DFT results

formula & symmetry & case & observed & method & result \\
\hline
Zr$_2$N & I4$_1$/amd & (001) biaxial strain, ε = +3% & - & HSEsol & atomic volume 16.5 Å³/atom \\
LaCoGe3 & I4mm & - & volume = 18.67 Å³/atom (diffraction) & PET-OMat-S (machine-learned potential) & atomic volume 18.9 Å³/atom \\
MgCuAl & I4mm & keeping the MgZnAl lattice & - & r²SCAN & ρ$_{ab}$ (phonon-limited, 300 K) 9.202 μΩ-cm; c-axis resistivity due to electron-phonon scattering at 300 K 9.592 μΩ-cm; electron-phonon coupling constant λ 0.494; electron mean free path at 300 K 10.25 nm \\
Nb$_2$Ru & P$\bar{3}$m1 & - & - & PET-OMAD-S (machine-learned potential) & atomic volume 16.0 Å³/atom \\